* Na2LiAgAu2C6 (C2): r2SCAN static dielectric constant 6
* CsCuC2 (P4_2/mmc, no. 131): r2SCAN static dielectric constant 7
* CdCN2 (R-3m), -1% biaxial strain in the (0001) plane: r2SCAN+D3(BJ)-ATM static dielectric constant 11
* ScCu3Al2O6 (P-3m1, no. 164): PBEsol static dielectric constant 11
* isokite (CaMgPO4F), +3.38% [100]/[010] shear strain: r2SCAN static dielectric constant 11
* SrPtH4 (Immm, no. 71): r2SCAN static dielectric constant 11
* AuAsO2 (P2_1/m, no. 11), (001) plane strained biaxially by +1.6%, remaining dimensions unchanged: PBEsol static dielectric constant 38
* CsKPH (P3m1): PBEsol static dielectric constant 13
* brownmillerite-type Sr2In2O5, +0.8% strain applied along the [100] axis: PBEsol (remark: doubtful) static dielectric constant 14
* YInS3 (R3c, no. 161): PBEsol static dielectric constant 19
* Rb2Na2ThO4 (C2/m, no. 12): PBEsol static dielectric constant 10
* RbNa2SbO4 (I-42m, no. 121), ε_biax = +3% in the (001) plane: r2SCAN static dielectric constant 7
* CdTiSeO6 (P312, no. 149): PBEsol static dielectric constant 20
* RbK2ScCl6 (R-3, no. 148), +1.5% strain applied along the [11-20] axis: r2SCAN+D3(BJ) static dielectric constant 6
* AgGaC4N4 (P-43m): PBEsol static dielectric constant 3
* Ba2MgCl6 (P-62m, no. 189): r2SCAN+D3(BJ) static dielectric constant 22
* BaGaAlS4 (P4/nbm, no. 125): r2SCAN static dielectric constant 8
* CsNaSe (P4/nmm, no. 129): PBEsol static dielectric constant 9
* SrClI (P4/nmm, no. 129): r2SCAN static dielectric constant 11
* Mg2Zn3CdSe2Te4 (C2, no. 5): r2SCAN static dielectric constant 9
* Zn2GeO4 (Imma, no. 74): PBEsol (remark: doubtful) static dielectric constant 13 [experiment: Zn2GeO4 (R-3): static permittivity = 7.02 (polycrystal, infrared dispersion analysis)]
* Fr2AgInCl6 (Fm-3m): r2SCAN+D3(BJ) static dielectric constant 8
* K4Se3S (P3m1, no. 156): r2SCAN+D3(BJ) static dielectric constant 6
* Mg4ZnCdS6 (C2/m, no. 12): r2SCAN static dielectric constant 26
* MgCN2 (I-42d, no. 122): r2SCAN static dielectric constant 6
* CdSc2S4 (P-42m, no. 111): N12 static dielectric constant 10
* LuNbO4 (I4_1/amd, no. 141), 6 GPa: PBEsol static dielectric constant 14 [experiment: LuNbO4 (C2/c) at ambient pressure: static permittivity = 17.4 (ceramic, microwave frequency (GHz))]
* monoclinic InVO4 (C2/m): PBEsol static dielectric constant 10
* ZrMo2O8 (Pmn2_1, no. 31), -1% strain applied along the [010] axis: PBEsol static dielectric constant 13
* Be2CuInS4 (I-42m, no. 121), fixed Be2CuGaS4 cell: r2SCAN static dielectric constant 9
* SrHfF6 (Fm-3m, no. 225), fixed CaHfF6 cell: PBEsol static dielectric constant 6
* SnSi5C6 (P31m, no. 157): PBEsol static dielectric constant 11